K2NaFeF6 (Fm-3m)
functional: r2SCAN, Reuss's bound at 300 K
r2SCAN Reuss-averaged bulk modulus at 300 K: 43.5 GPa

alpha-boric oxide
functional: a learned potential, at 300 K with vibrations, on a structure that the potential relaxed and DFT didn't
V(300 K) from an ML potential including phonons: 9.07 Å^3/atom
lab value: volume = 9.05 Å³/atom (diffraction)

Ca3LaTa4C2N6 (R-3m, No. 166)
functional: r2SCAN
net spin moment: 0.00 Bohr magnetons per atom

PtS2 (Fd-3m), (311) surface
functional: r2SCAN
remark: may be polar
specific surface energy: 0.95 J m-2

Ca2Lu3Zn2N5 (I4/mmm, No. 139)
functional: r2SCAN
D_calc: 7.87 g/cc
energy relative to competing phases: 90 meV per atom
cohesive energy per atom: 4.98 eV atom⁻¹
DOS at EF: 0.27 per eV per atom

Ta3Mo4Re (P4/mmm, No. 123)
functional: r2SCAN
ΔHf: -0.28 eV atom⁻¹

Er2HfS5 (C2/m, No. 12)
functional: r2SCAN+rVV10
G: 32 GPa
modulus of elasticity in tension: 79 GPa

CaPtTe2Cl2 (P-3m1, No. 164)
functional: HSE06
assured electron DOS mass mde calculated with the HSE06 hybrid functional: 2.27 m_e
min[E_CB2(k) − E_CB1(k)] for k near the CBM (HSE06, up to 5 eV): 0.54 eV

Na2NiHfO4 (P2/c)
functional: r2SCAN+U
volume: 11.3 Å^3/atom

BaWNF5 (P2_1, No. 4)
functional: HSEsol
calculated direct gap Eg^dir: 4.29 eV
calculated Eg^SOC: 4.23 eV
D_calc: 5.56 g/cc
energy relative to competing phases: 49 meV per atom

LiMn9Ge8Te18 (Cmmm)
functional: r2SCAN
max. atomic moment: 4.47 Bohr magnetons
saturation magnetisation μ_0M_s: 0.05 T
magnitude of the spin polarisation of the Fermi-level density of states: 28 %
energy of the lowest non-ferromagnetic order relative to the ferromagnetic state: -382 meV per magnetic atom

KVMo2Se6 (P-62m, No. 189)
functional: r2SCAN
G: 21 GPa
modulus of elasticity in tension: 52 GPa

LiAg3Ni2O6 (C2/m)
functional: r2SCAN+U
D_calc: 6.93 g/cc

ScCr(BO3)2 (R-3, No. 148)
functional: r2SCAN, quasi-harmonic to first order
r²SCAN orientation-averaged coefficient of linear thermal expansion at 300 K: 4.7 ppm/K
mean αL (r²SCAN, 300–1000 K): 6.2 ppm/K
r2SCAN Grüneisen parameter γ at 300 K: 0.96
thermal pressure coefficient αK_T at 300 K calculated with r²SCAN: 2.59 MPa/K

BeGeP2 (I-42d, No. 122)
functional: r2SCAN+rVV10
net spin moment: 0.00 Bohr magnetons per atom

KAgZn2As2Se6 (I222, No. 23), temperature: 300
functional: r2SCAN
κph ∥ c (300 K, BTE, r2SCAN): 0.56 W/(m K)